* Ni5Pb (space group R32): SevenNet-0 (machine-learned potential) (remark: without LO-TO splitting) highest zone-center phonon 238 cm-1
* InAl₃SbAs₃ (space group P3m1), under biaxial strain of +3% in the (101̄0) plane: PET-OMat-S (machine-learned potential) volume 27.7 Å³/atom
* calcium trisulfide (space group P4̄2₁m): PET-OMAD-S (machine-learned potential) shear modulus (Hill average) 26.89 GPa, Young's modulus (Hill average) 68.75 GPa, elastic constant C11 83.74 GPa, elastic constant C12 58.74 GPa, elastic constant C13 22.59 GPa, elastic constant C33 93.00 GPa
* bismuth sulfide (space group R3̄c), uniaxial strain ∥ [0001]: -0.8%: DFT (r2SCAN) calculated band gap 1.33 eV [observed: unstrained Bi2S3 (orthorhombic, Pnma): band gap = 1.3 eV]
* BaMgO₂ (space group P3₁21): r2SCAN+D3(BJ) (remark: without LO-TO splitting) highest zone-center phonon 647 cm-1
* Mg₃ZnSi₂O₈ (space group Cm), +3% [001] uniaxial strain, lateral dimensions fixed: MACE-MPA-0 (machine-learned potential) lowest optical phonon at the zone centre (negative if imaginary) 71.66 cm⁻¹
* YCrSi (space group P4/nmm): PBEsol+DMFT (remark: not the ground state) largest lasting moment of a d shell in the paramagnet 1.089 μB, largest instantaneous moment of a d shell 2.307 μB, mass enhancement of the quasiparticles 1.736
* B19 MoPt, under biaxial strain of -1.6% in the (010) plane: DFT-PBEsol density of states within about 0.2 eV of the Fermi level 0.762 states/eV per atom, mean Fermi velocity 3.546 10⁵ m/s, energy relative to the unstrained cell 15.49 meV/atom, mean in-plane stress, positive in tension -10.33 GPa
* ordered InTe₀.₅Se₀.₅ (space group Cm), +3% [010] uniaxial strain, lateral dimensions fixed: rVV10 (remark: doubtful: it relaxed to a cell whose proportions differ from the given one's by over 8%) lowest optical phonon at the zone centre (negative if imaginary) 48.10 cm⁻¹
* KRb₂Sc₃Te₆ (space group Cm): DFT (r2SCAN) formation energy -1.48 eV/atom
* Ni₂PdPt₃Sb₆ (space group R3̄): OFR2 formation energy -0.38 eV/atom
* beta-yttrium disilicate, under biaxial strain of +1.5% in the (100) plane: DFT (r2SCAN) lattice constant a 6.818 Å, lattice constant b 9.126 Å, lattice constant c 4.804 Å, density 3.938 g/cm³, mean distance to the nearest neighbour 1.747 Å, shortest distance from O to its first shell of neighbours 1.628 Å [observed: Y2Si2O7 (C2/m): a = 6.875, b = 8.97, c = 4.721 Å (powder diffraction, on the paper's own axes); unstrained Y2Si2O7 (β, C2/m): density = 4.02 g/cm³ (theoretical (X-ray) density)]